Calculated properties

At the r²SCAN level, A15 IrV3 shows a phonon cut-off frequency ν_max of 350 cm⁻¹, a first moment of the normalized phonon density of states of 221 cm⁻¹, a first-moment Debye temperature of 424 K, a width of the widest forbidden frequency range between phonon bands of 13 cm⁻¹, a zero-point energy of 41.1 meV atom⁻¹ and a specific heat at constant volume at 298 K of 0.261 kJ/(kg K). When IrV3 (Pm-3n) is measured, the Debye temperature is 460 K (calorimetric, specific heat).
According to HSE06 with spin–orbit coupling, p-type transport in La2O7Zr2 in C2/m has a thermoelectric power (TEP) at 300 K with doping of 1e+18 per cubic centimetre of 689 uV/K, a thermoelectric power (TEP) at 300 K with doping of 1e+19 per cubic centimetre of 491 uV/K, a thermoelectric power (TEP) at 300 K with doping of 1e+20 per cubic centimetre of 299 uV/K and a thermoelectric power (TEP) at 300 K with doping of 1e+21 per cubic centimetre of 131 uV/K.
According to r2SCAN+U and HSE06, ClKMoO5P in P4/nmm (remark: has imaginary modes) has an electronic part of the relative permittivity (ε_el) of 2.81, an ε_ionic of 6.14, a refractive index of 1.68, a birefringence Δn of 0.054, a normal-incidence reflectivity from ε_∞ of 0.064 and a high-frequency polarizability α_∞ of 13.8 Å³ per formula unit.
According to r2SCAN+U, F6HfNi in R-3 (at 600 K) has a lattice thermal conductivity of 2.3 W/(m K), a lattice thermal conductivity without isotope scattering of 2.3 W/(m K), a lattice thermal conductivity at a crystallite size of 100 nm of 2.1 W/(m K), a lattice contribution to the thermal diffusivity of 0.81 mm²/s, an isochoric heat capacity Cv of 2.79 MJ/(m³ K) and a C_v-weighted anharmonic phonon linewidth as % of frequency of 7.8.
At the HSE06 with spin–orbit coupling level, electrons in FeZrTe in F-43m shows a thermoelectric power (TEP) at 600 K with doping of 1e+18 per cubic centimetre of -767 uV/K, a thermoelectric power (TEP) at 600 K with doping of 1e+19 per cubic centimetre of -569 uV/K, a thermoelectric power (TEP) at 600 K with doping of 1e+20 per cubic centimetre of -374 uV/K and a thermoelectric power (TEP) at 600 K with doping of 1e+21 per cubic centimetre of -196 uV/K.
At the r2SCAN+rVV10 level, Cu(O2)F in C2221 (remark: without LO-TO splitting) shows a maximum zone-center phonon frequency (no LO-TO splitting) of 1192 cm⁻¹.
According to r2SCAN+rVV10, AlCaGaSe4 in P4/nbm (at 300 K) has a median v_g (heat carriers, highest-κ direction) of 1.8 km s⁻¹ and a median lifetime of heat-carrying phonons along the direction of highest thermal conductivity of 9.5 ps.
At the r2SCAN and PBEsol+U level, CoLi2S4Sn in Pc shows a stiffness matrix element C44 of 20.4 GPa, a stiffness matrix element C55 of 18.6 GPa, a stiffness matrix element C66 of 15.2 GPa, a stiffness matrix element C15 of 0.4 GPa, a stiffness matrix element C25 of -0.1 GPa and a stiffness matrix element C35 of -0.6 GPa.
According to r²SCAN, Bi2O5Si in Cmc21 has an axial thermal expansivity (1/a)(da/dT) at 300 K of 9.2 ×10⁻⁶ K⁻¹, a b-axis CTE at 300 K of 7.6 ×10⁻⁶ K⁻¹ and a c-axis CTE at 300 K of 0.9 ×10⁻⁶ K⁻¹.
According to r2SCAN+rVV10, Cd4MgTe5 in R3m has a phonon cut-off frequency ν_max of 277 cm⁻¹, a highest Γ-point LO phonon wavenumber of 277 cm⁻¹, a first moment of the normalized phonon density of states of 112 cm⁻¹, a first-moment Debye temperature of 216 K, a width of the widest forbidden frequency range between phonon bands of 70 cm⁻¹ and a zero-point energy of 20.9 meV atom⁻¹.
At the HSE06 with spin–orbit coupling level, electrons in Rb2S2 in P-62m shows a maximum PF/τ at 300 K of 6.8 ×10¹⁰ W/(m K² s), a maximum PF/τ at 600 K of 26 ×10¹⁰ W/(m K² s) and a maximum PF/τ at 900 K of 49 ×10¹⁰ W/(m K² s).
At the r²SCAN level, Mn2GaAl in Pmmm shows a root mean square displacement (RMSD) of Mn along the crystallographic a axis at 298 K of 0.071 Å, a square root of the b-axis mean-square displacement of Mn at 298 K of 0.078 Å, a square root of the c-axis mean-square displacement (MSD) of Mn at 298 K of 0.071 Å, a root mean square displacement (RMSD) of Ga along the crystallographic a axis at 298 K of 0.075 Å, a square root of the b-axis mean-square displacement of Ga at 298 K of 0.075 Å and a square root of the c-axis mean-square displacement (MSD) of Ga at 298 K of 0.073 Å.
At the r²SCAN level, SiTa2 in I4/mcm shows a resistivity ρ at 300 K of 36.0 μΩ cm. Experiment gives it a resistivity of 124 μΩ cm (293 K).
At the HSE06 level, p-type transport in ErLiS2 in R-3m shows a thermoelectric power (TEP) at 600 K with doping of 1e+18 per cubic centimetre of 657 uV/K, a thermoelectric power (TEP) at 600 K with doping of 1e+19 per cubic centimetre of 459 uV/K, a thermoelectric power (TEP) at 600 K with doping of 1e+20 per cubic centimetre of 264 uV/K and a thermoelectric power (TEP) at 600 K with doping of 1e+21 per cubic centimetre of 111 uV/K.
At the r²SCAN level, SrBi6O4(PO4)4 in P-1 shows an α_e of 5.64 and an average LO phonon energy of 47 meV.
At the r²SCAN level, BN2Na3 in P21/c (at 300 K) shows a wavenumber below which modes carry 50% of the heat in a polycrystal with 100 nm grains of 74 cm⁻¹ and a wavenumber below which modes carry 90% of the heat in a polycrystal with 100 nm grains of 203 cm⁻¹.
According to HSE06 with spin–orbit coupling, Ca6Sn2NF in Fm-3m has a n_i(300 K) of 2.3e+14 per cm³, a n_i(600 K) of 1.1e+17 per cm³ and a n_i(900 K) of 1.2e+18 per cm³.
According to r2SCAN+rVV10, GaSeSi in R-3m (at 300 K) has a median velocity of phonons carrying heat along the worst-conducting direction of 1.4 km s⁻¹ and a median phonon scattering time for heat-carrying modes in the direction of poorest heat conduction of 110 ps.
At the r2SCAN and r2SCAN+rVV10 level, LuRbS2 in R-3m shows an ε(0) of 10.7.
At the r²SCAN level, B2S2Se in I41md shows a frequency of the most intense Raman mode of 414 cm⁻¹, an area percentage of the strongest Raman peak of 34, a Raman efficiency dS/dΩ of the most intense line of 600 ×10⁻⁹ per cm per sr, a total Raman efficiency S_tot of 1800 ×10⁻⁹ per cm per sr and a directionally averaged high-frequency permittivity of 6.17.
According to r²SCAN, BaBi2O6 in P-31m has a calculated minimum vertical gap between the valence and conduction bands of 2.00 eV and a calculated fundamental gap including spin–orbit effects of 1.95 eV. When BaBi2O6 (P-31m) is measured, the band gap is 2.6 eV (powder, 295 K, diffuse reflectance).
According to r²SCAN, α-HgS has an electron-phonon contribution to the band gap temperature coefficient at 300 K (fixed lattice) of -0.82 meV/K, a fixed-lattice el-ph contribution to ΔE_g(ZPR) of -113 meV and a phonon-induced band gap shift at 300 K (fixed lattice, including zero-point motion) of -307 meV.
At the r²SCAN level, 2H-CuGaO2 in P63/mmc (at 300 K) shows a 100 × F_cubic/F_harmonic at classical thermal displacements of 17, a percentage contribution of four-phonon processes to the scattering of heat-carrying phonons of 9 and a tunnelling contribution as a percentage of thermal conductivity of 1.
At the r²SCAN level, InNaO6Si2 pyroxene (at 300 K) shows a lattice thermal conductivity along the a axis within a single 100 nm grain of 2.6 W/(m K), a phonon thermal conductivity in the b direction inside one 100 nm grain of 2.4 W/(m K) and an intragrain lattice thermal conductivity along c for a grain size of 100 nm of 5.4 W/(m K).